Simulation summary

CuZn₃InS₅ [P1, triclinic], Si replacing In (Si_In) (site 1 of 2), 1 of 4 replaced by DFT-HSE06 → calculated widest gap near the Fermi level 1.367 eV, calculated gap between filled and empty levels 0.558 eV, net spin moment of the cell 1 μB, largest spin moment on one atom 0.239 μB
In2Al3P3As2 [Imm2] by DFT-HSE06 → calculated widest gap near the Fermi level 1.988 eV, calculated gap between filled and empty levels 1.988 eV
chalcopyrite silver aluminium selenide [I-42d, tetragonal] by r2SCAN+D3(BJ) → calculated widest gap near the Fermi level 1.776 eV, calculated gap between filled and empty levels 1.776 eV [lab value: band gap 2.55 eV (chalcopyrite)]
YAgSn₂Se₄ [P2/m, monoclinic] by DFT-HSE06 → calculated widest gap near the Fermi level 0.959 eV, calculated gap between filled and empty levels 0.959 eV
Ca4Mg3H14 [P-62m], neutral Ca-on-Mg antisite, 63-atom cell by DFT-HSE06 → calculated widest gap near the Fermi level 4.006 eV, calculated gap between filled and empty levels 4.006 eV
Mg4SnSiO8 [P3m1], neutral Mg vacancy (site 2 of 2), 42-atom cell by GW (G0W0@r2SCAN) → calculated widest gap near the Fermi level 3.230 eV, calculated gap between filled and empty levels 0.992 eV
Ag2CdSiSe2Te2 [C2] by SCAN+rVV10 → calculated widest gap near the Fermi level 0.613 eV, calculated gap between filled and empty levels 0.613 eV
MgHg₃Se₂Te₂ [Pmm2, orthorhombic], Sb replacing Se (Sb_Se) (next to 4 Hg), 1 of 8 replaced by DFT-HSE06 → calculated widest gap near the Fermi level 0.227 eV, calculated gap between filled and empty levels 0.000 eV
Ga7P4Sb3 [Cm] by r2SCAN0 → calculated widest gap near the Fermi level 0.882 eV, calculated gap between filled and empty levels 0.882 eV
Cu₂GaAlTe₄ [I-4, tetragonal] by DFT-HSE06 → calculated widest gap near the Fermi level 1.565 eV, calculated gap between filled and empty levels 1.565 eV [lab value: Cu2GaAlTe4 (alloy, I-42d): band gap 1.65 eV (film, optical absorption)]
Cd₃Zn₃S₂Se₄ [Cm, monoclinic] by DFT-HSE06 → calculated widest gap near the Fermi level 2.004 eV, calculated gap between filled and empty levels 2.004 eV
HMnOCl [Cmc21], neutral O vacancy, 32-atom cell by HISS → calculated widest gap near the Fermi level 5.421 eV, calculated gap between filled and empty levels 5.421 eV, net spin moment of the cell 0.000 μB, largest spin moment on one atom 4.466 μB
wurtzite indium(III) arsenide [P6₃mc, hexagonal], Si replacing In (Si_In), 1 of 18 replaced by DFT-HSE06 → calculated widest gap near the Fermi level 0.316 eV, calculated gap between filled and empty levels 0.000 eV [lab value: InAs (wurtzite, P63mc): band gap 0.48 eV (nanostructure, 10 K, polarized photocurrent spectroscopy)]
ilmenite-type zinc metagermanate by evGW@r2SCAN → calculated widest gap near the Fermi level 5.339 eV, calculated gap between filled and empty levels 5.339 eV
In3AlSb4 [Amm2] by r2SCAN-L → calculated widest gap near the Fermi level 0.324 eV, calculated gap between filled and empty levels 0.324 eV
HfSn3S8 [Pm] by HSE06+D3(BJ) → calculated widest gap near the Fermi level 1.101 eV, calculated gap between filled and empty levels 1.101 eV
MnBiVO₅ [P-1, triclinic], Mo replacing vanadium (Mo_V), 1 of 4 replaced by DFT-HSE06 → calculated widest gap near the Fermi level 1.692 eV, calculated gap between filled and empty levels 1.692 eV, net spin moment of the cell 1 μB, largest spin moment on one atom 4.405 μB [lab value: undoped MnBiVO5 (P-1): band gap 1.8 eV (powder, diffuse reflectance)]
BaHf₂O₅ [C2/m, monoclinic], Pb replacing Ba (Pb_Ba) (12-fold site), 1 of 6 replaced by DD-r2SCANH → calculated widest gap near the Fermi level 6.324 eV, calculated gap between filled and empty levels 6.324 eV
CaInClBr2 [Cmcm], neutral Cl vacancy, 30-atom cell by RS-DDH → calculated widest gap near the Fermi level 2.108 eV, calculated gap between filled and empty levels 1.887 eV, net spin moment of the cell 1 μB, largest spin moment on one atom 0.107 μB
trirutile zinc tantalate, C replacing O (C_O) (site 1 of 2), doped with 4.17% carbon by DD-r2SCANH → calculated widest gap near the Fermi level 2.741 eV, calculated gap between filled and empty levels 2.741 eV, net spin moment of the cell 2 μB, largest spin moment on one atom 1.063 μB [lab value: undoped ZnTa2O6 (Pbcn): band gap 4.36 eV]
lutetium trifluoride [Pm-3m, cubic], Ba replacing Lu (Ba_Lu), 1 of 8 replaced by r2SCAN+D3(BJ)-ATM → calculated widest gap near the Fermi level 6.965 eV, calculated gap between filled and empty levels 0.000 eV
Ga4Al4N7P [Cm], neutral Ga-on-Al antisite (site 4 of 4), 32-atom cell by DFT-HSE06 → calculated widest gap near the Fermi level 0.866 eV, calculated gap between filled and empty levels 0.866 eV
half-Heusler HfIrSb [F-43m, cubic] by DFT-HSE06 → calculated widest gap near the Fermi level 1.659 eV, calculated gap between filled and empty levels 1.659 eV
ordered Ge₀.₁₂₅Si₀.₈₇₅ [Pmn2₁, orthorhombic], P replacing Ge (P_Ge), 1 of 4 replaced by DFT-HSE06 → calculated widest gap near the Fermi level 0.980 eV, calculated gap between filled and empty levels 0.000 eV
MgHN [Ama2, orthorhombic] by DFT-HSE06 → calculated widest gap near the Fermi level 3.965 eV, calculated gap between filled and empty levels 3.965 eV
AgCrTiS₄ [P2, monoclinic] by DFT-HSE06 → calculated widest gap near the Fermi level 1.068 eV, calculated gap between filled and empty levels 1.068 eV, largest spin moment on one atom 2.934 μB
LiSc₂TaO₆ [R3, rhombohedral], neutral O vacancy defect (Vac_O) (4-fold site), 70-atom supercell by HISS → calculated widest gap near the Fermi level 4.301 eV, calculated gap between filled and empty levels 2.506 eV
4H-SiC [P63mc], Ge substituting for Si (site 2 of 2), 1 in 16 by GW (G0W0@r2SCAN) → calculated widest gap near the Fermi level 3.160 eV, calculated gap between filled and empty levels 3.160 eV [lab value: undoped SiC (4H, P63mc): band gap 3.3 eV (approximate)]
K₄Cu₂AsSb [Amm2, orthorhombic], neutral K vacancy defect (Vac_K) (site 2 of 2), 32-atom supercell by DFT-r2SCAN → calculated widest gap near the Fermi level 1.264 eV, calculated gap between filled and empty levels 0.000 eV
two-layer pseudowollastonite (CaSiO3) [C2/c], Bi substituting for Si (site 1 of 2), 1 in 6 by HISS (remark: doubtful) → calculated widest gap near the Fermi level 3.141 eV
CaTeO4 [P2/c], Mg substituting for Ca, 1 in 8 by RS-DDH → calculated widest gap near the Fermi level 4.691 eV, calculated gap between filled and empty levels 4.691 eV
Zn3Al2Sn3N8 [P-4] by r2SCANh → calculated widest gap near the Fermi level 1.682 eV, calculated gap between filled and empty levels 1.682 eV